Calculated properties

With GW (G0W0@PBE), we obtain for Ga2AlPAs2 (Cm) (+2% biaxial strain in the (001) plane) a calculated minimum direct band gap of 1.817 eV.
With PBE, we obtain for Cu₃Co₅ (No. 42) a DOS within ~0.2 eV of EF of 0.933 states/eV per atom, a spin polarization P close to the Fermi level of -66.19 % and a maximum local spin moment of 1.657 Bohr magnetons.
Calculations on Ag₂BaS₂ (No. 164) with LDA yield a heat of formation of -1.07 eV atom⁻¹.
With PBEsol, we obtain for GeSi₂O₆ (No. 21) (uniaxial [010] strain of +1%) a longest Ge–neighbour distance in the first coordination sphere of 1.735 Å and an average lateral strain of -0.324 %.
Calculations on Lu₂Y₂La₂O₉ (No. 156) (uniaxial [0001] strain of -1.2%) with HSEsol yield a calculated minimum direct band gap of 5.254 eV.
With PBEsol, we obtain for Al3As2Sb (Imm2) (+1.6% uniaxial strain along [100]) (remark: without LO-TO splitting) a maximum zone-center phonon frequency (no LO-TO splitting) of 348 cm⁻¹.
With LDA, we obtain for ZrTiTe₄ (No. 10) (P = 4 GPa) a calculated energy gap of 0.00 eV.
With PBEsol, we obtain for InC (No. 225) an elastic stiffness constant C44 of 57.17 GPa, a Poisson's ratio νH in the Hill approximation of 0.303, a polycrystalline longitudinal elastic wave velocity vl of 5.410 km s⁻¹, a vt (polycrystal) of 2.875 km s⁻¹ and a Debye temperature derived from elastic moduli of 401.4 K.
Calculations on SnSi₇C₈ (No. 156) with r²SCAN+D3(BJ) yield a heat of formation of -0.16 eV atom⁻¹.
With PBE0@PBE, we obtain for Zr₂SrBaO₆ (No. 25) a calculated energy gap of 5.79 eV.
With LAK, we obtain for InCa (No. 221) (uniaxial [111] strain of -1%) a DOS within ~0.2 eV of EF of 0.427 states/eV per atom and a mean Fermi velocity ⟨vF⟩ of 9.776 10⁵ m/s.
Calculations on ScGaLu₂O₆ (No. 187) with LDA yield a mean atomic volume of 12.1 Å^3/atom.
With PBE+U, we obtain for WV₃Li₂O₈ (No. 15) a mean atomic volume of 11.3 Å^3/atom.
With PBEsol0, we obtain for MnCd₅S₅Se (No. 156) (P = 0.5 GPa) a maximum local spin moment of 4.397 Bohr magnetons.
With PBE, we obtain for NbTaN₂ (No. 174) (uniaxial [0001] strain of -3%) a DOS within ~0.4 eV of EF of 0.120 states/eV per atom, an elastic strain energy of 20.07 meV/atom and a σ (uniaxial, tension positive) of -18.85 GPa.
With PBE, we obtain for Nb₅C₂N₃ (No. 71) ((001) biaxial strain, ε = -2.4%) a unit-cell edge length a of 3.064 Å, a unit-cell parameter b of 4.320 Å, a unit-cell parameter c of 16.23 Å, a crystal density of 8.203 g/cm3, a nearest-neighbor distance averaged over all atoms of 2.164 Å and a shortest N–X distance (X in the first shell) of 2.160 Å.
With r2SCAN, we obtain for Ti₃HfSi₄ (No. 47) (uniaxial [001] strain of -2.25%) a mean atomic volume of 15.1 Å^3/atom.
Calculations on Ga₂InP₃ (No. 119) (uniaxial [100] strain of -1.2%) with r2SCAN yield a unit-cell parameter c of 16.99 Å, a crystal density of 4.397 g/cm3, a nearest-neighbor distance averaged over all atoms of 2.395 Å, a shortest P–X distance (X in the first shell) of 2.366 Å, a longest P–neighbour distance in the first coordination sphere of 2.522 Å and an average lateral strain of 0.279 %.
With LDA, we obtain for Al (Fm-3m) (-3.6% biaxial strain in the (110) plane, other dimensions held) (remark: doubtful: it includes the strain energy of another functional's geometry) an elastic strain energy of -0.269 meV/atom.
Calculations on Ga₉Co₂K (No. 191) with PBEsol yield a calculated energy gap of 0.00 eV.
With MACE-MPA-0 (machine-learned potential), we obtain for Zr₅Te₂Se₂ (No. 12) ((100) biaxial strain, ε = -1%) an elastic strain energy of 1.556 meV/atom and a mean in-plane normal stress in the tension-positive convention of -1.030 GPa.
With PBE+D3(BJ), we obtain for IrTaS₄ (No. 31) (+1.6% biaxial strain in (001), no Poisson relaxation) a nearest-neighbor distance averaged over all atoms of 2.396 Å, a shortest S–X distance (X in the first shell) of 2.342 Å and a longest S–neighbour distance in the first coordination sphere of 2.614 Å.
Calculations on n = 2 Ruddlesden–Popper Ti₂Sr₃O₇ with PBE yield a directional harmonic mean hole mass ⟨1/mh*⟩⁻¹ of 1.421 m_e.
With SCC-DFTB (tight binding), we obtain for 2H-Si ((0001) biaxial strain, ε = +1.5%) a mean atomic volume of 20.9 Å^3/atom. In experiments on unstrained Si (Fd-3m), the volume is 20.02 Å³/atom (298 K, diffraction).
Calculations on O3-CoNaO₂ (No. 166) (uniaxial [1-100] strain of +1%) with PET-MAD-S 1.6+D3(BJ) (machine-learned potential) yield a mean atomic volume of 9.2 Å^3/atom.
Calculations on MgNb3 (Fm-3m) with r2SCAN (remark: doubtful: it includes the strain energy of another functional's geometry) yield a ΔE (vs. Pm-3n phase) of 17.61 meV/atom.
Calculations on HgS (No. 186) with PET-MAD-S 1.6 (machine-learned potential) yield a mean atomic volume of 26.1 Å^3/atom. Measurements on HgS (F-43m) find a volume of 25.05 Å³/atom (diffraction).
Calculations on C₂GeSi (No. 12) with PBEsol yield a DOS within ~0.2 eV of EF of 0.159 states/eV per atom.
With PBEsol, we obtain for TiSiC₂ (No. 160) (under uniaxial strain of +3.6% in the [0001] direction, other dimensions fixed) a σ (uniaxial, tension positive) of 12.48 GPa.
With PBE, we obtain for NbTaLi₂O₆ (No. 146) ((0001) biaxial strain, ε = -2.4%) an εzz (z normal to the (0001) plane) of 1.429 %.
With PET-OMat-S (machine-learned potential), we obtain for HgMg₃STe₃ (No. 25) a G_Hill of 12.72 GPa and a VRH Young's modulus of 34.15 GPa.
Calculations on TlCu₂Se₂O₁₀ (No. 12) ((001) biaxial strain, ε = -3%) with LDA yield an elastic strain energy of 3.795 meV/atom and a mean in-plane normal stress in the tension-positive convention of -1.613 GPa.